DFT results

* HgSiO₃ in R32, No. 155: SevenNet-l3i5 (machine-learned potential) volume 11.0 A^3/atom
* WC-type NbN in P6̄m2, No. 187, -1% uniaxial strain along [0001]: DFT (r2SCAN) volume 10.8 A^3/atom [measured: unstrained NbN (P-6m2): volume = 10.44 Å³/atom (diffraction)]
* Sr2TiHfO6 in Amm2: MACE-MPA-0 (machine-learned potential) volume 13.4 A^3/atom
* CoNiO₂ in P2/m, No. 10, -1% biaxial strain in the (010) plane: CHGNet 0.3.0 (machine-learned potential) volume 9.5 A^3/atom
* CuSn₂ZnO₄ in P4mm, No. 99, at 1.5 GPa: PBE+D3(BJ) volume 14.0 A^3/atom
* Nb4AsP3 in C2, -2% biaxial strain in the (010) plane: DFT (PBEsol) volume 15.6 A^3/atom
* BaNd₂MnS₅ in I4/mcm, No. 140: DFT (PBE) volume 23.8 A^3/atom [measured: volume = 23.64 Å³/atom (diffraction)]
* Sn2SeTe in P4/mmm: DFT (LDA) volume 28.2 A^3/atom
* InAlPSb in Pmm2, +1% biaxial strain in the (001) plane: revPBE+D3(BJ) volume 26.8 A^3/atom
* YPtBi in F4̄3m, No. 216: BLYP volume 26.8 A^3/atom
* NaLuS₂ in R3̄m, No. 166: PET-MAD-S 1.6+D3(BJ) (machine-learned potential) volume 21.1 A^3/atom [measured: volume = 21.49 Å³/atom (293 K, diffraction)]
* In4AlBN6 in P3m1, at 8 GPa: CHGNet 0.3.0 (machine-learned potential) volume 12.8 A^3/atom